{"formula": "PtZr2S3Se3", "sg": "No. 156", "xc": "GLLB-SC", "calculated band gap [eV]": 0.87}
{"formula": "ScInGaN3", "sg": "No. 156", "case": "at 6 GPa", "xc": "DFT (PBEsol)", "cell volume per atom [Å³ per atom]": 10.8}
{"formula": "Li2BrClF8", "sg": "No. 81", "xc": "r2SCAN+D3(BJ)-ATM", "remark": "doubtful: it relaxed to a cell whose proportions differ from the given one's by over 8%", "cell volume per atom [Å³ per atom]": 14.0}
{"formula": "SnSc4Se7", "sg": "P-3m1", "xc": "rVV10", "direction-averaged hole mass m_h (harmonic mean) [m₀]": 0.687, "modulus of rigidity (Hill average) [GPa]": 19.41, "Young's modulus (Voigt–Reuss–Hill average) [GPa]": 49.74, "elastic modulus C11 [GPa]": 87.52, "elastic modulus C12 [GPa]": 26.96}
{"formula": "CuBS2", "sg": "I-42d", "xc": "r2SCAN+D3(BJ)-ATM", "calculated min. direct gap [eV]": 1.934, "experiment": "band gap 3.61 eV (powder, UV-Vis diffuse reflectance)"}
{"formula": "WNi3", "sg": "No. 221", "xc": "PBEsol+DMFT", "maximum PM-phase persistent d-shell moment [μB]": 0.147, "largest instantaneous d-shell magnetic moment [μB]": 1.067, "quasiparticle mass enhancement 1/Z": 1.217}
{"formula": "LuNbO4", "sg": "Cmcm", "xc": "optB86b-vdW", "remark": "doubtful: it includes the strain energy of another functional's geometry", "formation energy per atom [eV atom⁻¹]": -3.21}
{"formula": "WMoAl2", "sg": "No. 6", "case": "in the unit cell of WMoNi2", "xc": "HSEsol", "mean density of states in a window of roughly ±0.2 eV centred on E_F [states/eV per atom]": 0.349}